Simulation summary

According to LDA, a 2D sheet of VS2 (+3% in-plane uniaxial strain perpendicular to the shortest lattice vector, other dimensions fixed) (remark: without LO-TO splitting) has a highest optical phonon frequency at Γ of 446 1/cm. According to PET-OMat-S (machine-learned potential), Zr2C (space group R-3m, rhombohedral) (remark: without LO-TO splitting) has a highest optical phonon frequency at Γ of 550 1/cm. Measurements on Mg2SiO4 (spinel, Fd-3m) find a highest zone-centre phonon of 837 cm⁻¹ (powder, micro-Raman). At the r²SCAN level, Mg2SiO4 (space group P-3m1, trigonal) (remark: without LO-TO splitting) shows a highest optical phonon frequency at Γ of 983 1/cm. According to GGA-PBEsol, In2GaAlO6 (space group R3) (remark: without LO-TO splitting) has a highest optical phonon frequency at Γ of 652 1/cm. At the GGA-PBE level, La2NP (space group R-3m) (remark: without LO-TO splitting) shows a highest optical phonon frequency at Γ of 346 1/cm. At the GGA-PBEsol level, alpha-Li3N (-1% isotropic strain within the (0001) plane) (remark: without LO-TO splitting) shows a highest optical phonon frequency at Γ of 677 1/cm. According to optB88-vdW, RuSi2 (space group Fm-3m, cubic) (remark: without LO-TO splitting) has a highest optical phonon frequency at Γ of 242 1/cm. At the PET-OMat-S (machine-learned potential) level, B2 YMg (remark: without LO-TO splitting) shows a highest optical phonon frequency at Γ of 220 1/cm.